AlLiSi in #129; GGA-PBEsol; cell volume per atom 17.4 Å^3/atom; vs measured: AlLiSi (F-43m): volume = 17.38 Å³/atom (diffraction)
La2O2CN2 in #164; r2SCAN meta-GGA; theoretical density 4.99 g/cm^3; energy relative to competing phases -67 meV per atom; cohesion energy 6.72 eV per atom
YNaCl4 in #2; r2SCAN+rVV10; low-frequency dielectric constant 7.3
PbCsSb in #36, temperature: 600, doping: 20; r2SCAN meta-GGA; two-signed S(600 K) 37 μV K⁻¹; ratio of best-axis to polycrystalline power factor (p-type) 1.28
NbTaNa2S4 in #51; Boltzmann equation in r2SCAN; average κ_L at 300 K (BTE, r2SCAN) 12.69 W/mK
Au2ZnO4 in #15; r2SCAN meta-GGA; cell volume per atom 12.0 Å^3/atom
Nowotny–Juza ZnLiP; r2SCAN, of the electrons alone, at long wavelengths; birefringence magnitude 0.000; refractive index n 2.956
TiK2S3 in #63; the Wannier-Mott model (on r2SCAN's masses and permittivity); Wannier–Mott exciton Rydberg energy Ry* 0.368 eV; Wannier-Mott exciton radius 4.4 Å